Calculated properties

Compound  Space group  Case  Functional  Result  lab value
Mn6 Sn1 Zn1  #6  at 8 GPa  DFT-PBEsol  lattice constant a 5.159 Å; lattice constant b 4.122 Å; lattice constant c 5.207 Å; density 8.872 g/cm³; mean distance to the nearest neighbour 2.438 Å; shortest distance from Zn to its first shell of neighbours 2.535 Å  -
orthorhombic BaCu2Se2  -  +1.2% biaxial strain in the (001) plane  DFT-r2SCAN  lattice constant a 9.703 Å; lattice constant b 4.247 Å; lattice constant c 10.70 Å; density 6.364 g/cm³; mean distance to the nearest neighbour 2.616 Å; shortest distance from Cu to its first shell of neighbours 2.470 Å  BaCu2Se2 (Pnma): a = 9.595, b = 4.208, c = 10.773 Å (diffraction, on the paper's own axes)
C3 Mo2 Ta4  #156  -  DFT-r2SCAN  lattice constant a 3.098 Å; lattice constant c 14.45 Å; density 13.16 g/cm³; mean distance to the nearest neighbour 2.157 Å  -
Hf3Co2Cu3  P-62m  -  DFT-r2SCAN  lattice constant a 6.652 Å; lattice constant c 3.159 Å; density 11.57 g/cm³; mean distance to the nearest neighbour 2.559 Å  -
Mn1 Ni5  #189  -  DFT-PBEsol  lattice constant a 4.284 Å; lattice constant c 4.025 Å; density 9.042 g/cm³; mean distance to the nearest neighbour 2.454 Å; shortest distance from Ni to its first shell of neighbours 2.445 Å; longest distance from Ni to its first shell of neighbours 2.532 Å  -
Bi1 Sb1 Se5 Sn2  #36  -  DFT-PBEsol  lattice constant a 4.044 Å; lattice constant b 17.46 Å; lattice constant c 14.37 Å; density 6.304 g/cm³; mean distance to the nearest neighbour 2.836 Å  -
β-WB  #63  -1.6% uniaxial strain along [010]  DFT-r2SCAN  lattice constant a 3.179 Å; lattice constant b 8.314 Å; lattice constant c 3.114 Å; density 15.71 g/cm³; mean distance to the nearest neighbour 2.099 Å; shortest distance from W to its first shell of neighbours 2.328 Å  WB (oC8, Cmcm): a = 3.19 Å (on the paper's own axes); unstrained WB (β, Cmcm): density = 16 g/cm³
Ga3 N2 P1  #36  -  DFT-HSE06  lattice constant a 10.23 Å; lattice constant b 5.872 Å; lattice constant c 5.535 Å; density 5.355 g/cm³; mean distance to the nearest neighbour 2.031 Å  -
C6H6Cl6FeO9Ru2  #2  at 1.5 GPa  r2SCAN+rVV10  lattice constant a 6.478 Å; lattice constant b 11.48 Å; lattice constant c 12.14 Å; density 2.689 g/cm³; mean distance to the nearest neighbour 1.407 Å; shortest distance from H to its first shell of neighbours 0.976 Å  C6H6Cl6FeO9Ru2 (P-1): a = 6.91, b = 11.773, c = 12.556 Å (single crystal, 120 K, single-crystal X-ray diffraction, on the paper's own axes)
Ag1 Lu1 Mo2 O8  #164  at 15 GPa  DFT-HSE06  lattice constant a 5.770 Å; lattice constant c 5.816 Å; density 5.969 g/cm³; mean distance to the nearest neighbour 1.813 Å; shortest distance from Ag to its first shell of neighbours 2.342 Å; longest distance from Ag to its first shell of neighbours 2.342 Å  -
Ag3 Au1 Ba2 Ge4  #115  at 3 GPa  DFT-r2SCAN  lattice constant a 4.554 Å; lattice constant c 10.66 Å; density 8.158 g/cm³; mean distance to the nearest neighbour 2.803 Å; shortest distance from Au to its first shell of neighbours 2.646 Å; longest distance from Au to its first shell of neighbours 2.646 Å  -
Al2 Mg2 Se5  #164  -  HSE06+D3  lattice constant a 3.860 Å; lattice constant c 16.12 Å; density 3.971 g/cm³; mean distance to the nearest neighbour 2.451 Å; shortest distance from Al to its first shell of neighbours 2.282 Å; longest distance from Al to its first shell of neighbours 2.464 Å  a = 3.88 Å